Calculated properties

compound; symmetry; case; theory; result; experimental value
K; Im-3m; -; TPSS; mean atomic volume 77 A^3/atom; volume 75.62 Å³/atom (diffraction)
MgZnGe2O6; #146; -; TASK; CBM effective mass 0.35 m0; -
WMoSe6; P4/mmm; -; PET-OMAD-S (machine-learned potential); wavenumber of the lowest-lying optical phonon at the Brillouin zone centre (negative if imaginary) -75.21 1/cm; -
Ag5PdSn2; #6; -; PET-OMat-S (machine-learned potential); mean atomic volume 19 A^3/atom; -
CrN; #187; sheared by +3.38% between the [1-100] and [11-20] axes; PBE; "avg. NN distance r_NN 2.005 Å; minimum distance from N to its nearest neighbors 2.005 Å; longest center-to-vertex distance in the N coordination polyhedron 2.036 Å"; -
Ge3C; #115; -; revPBE; wavenumber of the lowest-lying optical phonon at the Brillouin zone centre (negative if imaginary) 103.8 1/cm; -
Li4YTaO6; #5; -; PBEsol; "modulus of rigidity (Hill average) 42.65 GPa; E_Hill 112.8 GPa"; -
Co5Pd; #155; uniaxial strain ∥ [1-100]: -3%; SevenNet-0 (machine-learned potential); mean atomic volume 12 A^3/atom; -